Computed values

With TM, we obtain for PtSTe (F-43m, no. 216) a computed band gap of 0.64 eV.

With DFT-HSE06, we obtain for As2WTe3 (P-3m1, no. 164) (keeping the As2SbTe3 lattice) a computed band gap of 0.00 eV.

With r2SCAN+rVV10, we obtain for TaSSe (R3m, no. 160) (keeping the ReSSe lattice) (remark: doubtful: it relaxed to a cell whose proportions differ from the given one's by over 8%) a computed band gap of 0.00 eV. Experiment gives unstrained TaSSe (1T, P-3m1) a band gap of 0 eV (a metal, no gap).

With DFT-HSE06, we obtain for Al3VZr2 (R-3m, no. 166) (AFM stacking of FM (0001) layers) a computed band gap of 0.00 eV.

Calculations on Bi2TeO6 (Aea2) (+1.5% biaxial strain in the (001) plane) with DFT-HSE06 yield a computed band gap of 2.66 eV.

With PBEsol+DMFT, we obtain for CrFe2Te4 (Cm) (on the lattice of CrV2Te4) a computed band gap of 0.00 eV.

With DFT-r2SCAN, we obtain for Mo11Cr (Cmmm) a computed band gap of 0.00 eV.

With DFT-r2SCAN, we obtain for ZrTiO4 (P2/c) (-1% biaxial strain in the (010) plane) a computed band gap of 3.52 eV. As measured, unstrained ZrTiO4 (alloy, Pbcn) has a band gap of 3.65 eV (diffuse reflectance at room temperature).